Computed values

Formula & Symmetry & Method & Result & experimental value \\
\hline
B1 BaS & - & PBE & compression modulus 42 GPa & bulk modulus 39.42 GPa (powder) \\
beta-SrSi2 & I41/amd, No. 141 & PET-OMat-S (machine-learned potential) & compression modulus 55 GPa & SrSi2 (SrSi2 type, P4332): bulk modulus 50.3 GPa \\
cubic PtAg3 & Pm-3m, No. 221 & PET-OMAD-S (machine-learned potential) & volume per atom 16.1 Å³ per atom & - \\
hexagonal InCo4Ge & P-6m2, No. 187 & BLYP & net magnetization 0.64 μB/atom & - \\